NaCSO3Cl3·H2O (P21/c): calculated and measured properties

Volume. Calculations give 14.95 Å³/atom with r2SCAN+rVV10. Measurements give 15.99 Å³/atom (291 K, diffraction).